Formula & Symmetry & System & Method & Remark & Result & experiment \\
\hline
cubic Ni21In2P6 (nickel indium phosphide) & Fm-3m & - & GGA-PBE & - & lattice constant a 11.09 Å & a = 11.112 Å (C6Cr23 type) \\
tetragonal WTeO6 & P4/mmm & at 3 GPa & PET-OMat-S (machine-learned potential) & - & volume 14 Å³ per atom & - \\
tetragonal intermetallic WCu & P4/mmm & -2% (001) biaxial strain & GGA-PBEsol & doubtful & energy relative to the unstrained cell 10.12 meV/atom & - \\
tetragonal Hf2ZrTiS8 (hafnium zirconium titanium sulfide) & P-42m & at 5 GPa & GGA-PBE & doubtful & electron effective mass 0.59 electron masses & - \\
monoclinic Hg4CoO5 (mercury cobalt oxide) & C2/m & - & PBE+U & - & magnetic moment 0.3 μB per atom & - \\
Sr2FeOsO6 & Fm-3m & - & GGA-PBEsol & doubtful & density of states within about 0.2 eV of the Fermi level 0.327 states/eV per atom; spin polarisation near the Fermi level -10.79 %; largest spin moment on one atom 3.785 μB & - \\
monoclinic Sc4Bi2SeTe8 & Cm & - & r²SCAN+D3(BJ) & - & formation energy -1.0 eV per atom & - \\
Ba3TaTi2O9 & P4/mmm & at 6 GPa & GGA-PBEsol & - & volume 13 Å³ per atom & - \\
tetragonal intermetallic MnFePd3Ni3 & P-4m2 & -1% (001) biaxial strain & PET-OMat-S (machine-learned potential) & - & energy relative to the unstrained cell 1.772 meV/atom; mean in-plane stress, positive in tension -2.233 GPa & - \\
monoclinic Pb3Zr2TiO9 (lead zirconium titanium oxide) & Pm & under biaxial strain of +2% in the (001) plane, other dimensions fixed & GGA-PBEsol & - & calculated band gap 2.4 eV & - \\
CoB & Pnma & - & DFT-LDA & - & volume 7 Å³ per atom & volume = 7.86 Å³/atom (diffraction) \\
2H-WSe2 & P63/mmc & -2.25% biaxial strain in the (0001) plane, other dimensions held & rev-vdW-DF2 & - & energy relative to the unstrained cell 15.84 meV/atom; mean in-plane stress, positive in tension -5.641 GPa & - \\